First-principles data

With PET-OMAD-S (machine-learned potential), we obtain for Hg<sub>5</sub>S<sub>3</sub>Se<sub>2</sub> (Cm) a formation energy of -0.19 eV per atom.
Measurements on HgTe (F-43m) find a volume of 34.01 Å³/atom (diffraction). Calculations on wurtzite HgTe (P63mc) with DFT-r2SCAN yield a volume of 35.6 Å³ per atom.
Calculations on HfPdAg (I4mm) (+1% strain applied along the [110] axis) with vdW-DF2 yield a density of states within about 0.2 eV of the Fermi level of 0.461 states/eV per atom, a mean Fermi velocity of 4.777 10⁵ m/s, an energy relative to the unstrained cell of 1.079 meV/atom and a uniaxial stress, positive in tension of 1.735 GPa.
Calculations on bismuth tungstate (Aea2) with DFT-HSE06 yield a computed smallest direct gap of 3.077 eV.